Ba2RuMnO6 (C2/m, no. 12); DFT-r2SCAN; magnetic moment: 0.10 μ_B/atom
Cu6FeGeS8 (F-43m, no. 216), -2.4% biaxial strain in the (001) plane; DFT-PBEsol; magnetic moment: 0.15 μ_B/atom
CaTi2S4 (Fd-3m, no. 227); DFT (LDA); magnetic moment: 0.17 μ_B/atom
Rb4CuFeF8 (I4/mcm, no. 140); PBE+U; magnetic moment: 0.36 μ_B/atom
Hf2MnCo (I4/mmm, no. 139); DFT-r2SCAN; magnetic moment: 0.10 μ_B/atom
RhCo (R-3m, no. 166), at 1.5 GPa; DFT-PBEsol; magnetic moment: 1.07 μ_B/atom
Mn3Fe3GaGe (P4mm), +0.75% biaxial strain in the (001) plane; DFT-PBEsol; magnetic moment: 1.50 μ_B/atom
PrNi2Si2 (I4/mmm, no. 139); RPBE+U (remark: doubtful: the cell isn't fully relaxed); magnetic moment: 0.44 μ_B/atom
GdYAs2 (R-3m); DFT-r2SCAN; magnetic moment: 1.75 μ_B/atom
CoAg (P-6m2, no. 187); SCAN; magnetic moment: 0.92 μ_B/atom
FeCoPtNi (Pmmm, no. 47), +2% uniaxial strain along [010]; DFT-PBEsol; magnetic moment: 1.38 μ_B/atom [experiment: unstrained Fe0.25Co0.25Ni0.25Pt0.25 (alloy, Fm-3m): saturation moment per atom = 1.464 μB (magnetization isotherm at 50 K)]
AlWCo4 (F-43m, no. 216); DFT-PBE; magnetic moment: 0.21 μ_B/atom
H2MnO2 (C2/m, no. 12), -1% uniaxial strain along [100]; rev-vdW-DF2; magnetic moment: 0.00 μ_B/atom
L12 TiCo3 (Pm-3m, no. 221); DFT-PBEsol; magnetic moment: 0.66 μ_B/atom
VCrSe2 (C2/m), -1% biaxial strain in the (001) plane; DFT-PBE; magnetic moment: 0.00 μ_B/atom
Cs2Ni6O7 (Pnnm, no. 58); PBE+U; magnetic moment: 0.00 μ_B/atom
Co3NiGe2 (Pm, no. 6), +4.5% shear strain between [100] and [010]; DFT-PBEsol; magnetic moment: 0.25 μ_B/atom
CrWSb2 (P-3m1, no. 164); DFT-PBE; magnetic moment: 0.94 μ_B/atom
AuCoIn (P6_3/mmc, no. 194); DFT-PBE; magnetic moment: 0.25 μ_B/atom
CoPtCu (P3m1), +4.5% biaxial strain in the (0001) plane; DFT-PBEsol; magnetic moment: 0.68 μ_B/atom
K2MnAlF7 (Imma); DFT-r2SCAN; magnetic moment: 0.00 μ_B/atom
WVO4 (Cmmm, no. 65); DFT-r2SCAN; magnetic moment: 0.37 μ_B/atom
B2 NiMn (Pm-3m); RPBE; magnetic moment: 2.24 μ_B/atom
LaYV2O6 (P-3m1, no. 164); DFT-r2SCAN; magnetic moment: 0.40 μ_B/atom
Fe7CoPdNi5 (P4mm, no. 99); WC; magnetic moment: 1.64 μ_B/atom
MnCoPtNi (Pmmm, no. 47); DFT-PBE; magnetic moment: 1.11 μ_B/atom
LuV4Fe4Al4 (I4/mmm); DFT-PBE; magnetic moment: 0.39 μ_B/atom
TiVS2Se2 (P3m1, no. 156); optB88-vdW; magnetic moment: 0.14 μ_B/atom
Nb4Mo6Mn5 (P4_2/mnm, no. 136); DFT-PBE; magnetic moment: 0.00 μ_B/atom
MnRhPdSn (F-43m), at 15 GPa; DFT-PBEsol; magnetic moment: 1.03 μ_B/atom
MgGeFe4O8 (F-43m, no. 216), spins ferromagnetic; DFT-PBEsol; magnetic moment: 1.29 μ_B/atom
Mn3Pd4NiGe2 (R-3m, no. 166); DFT-PBE; magnetic moment: 1.26 μ_B/atom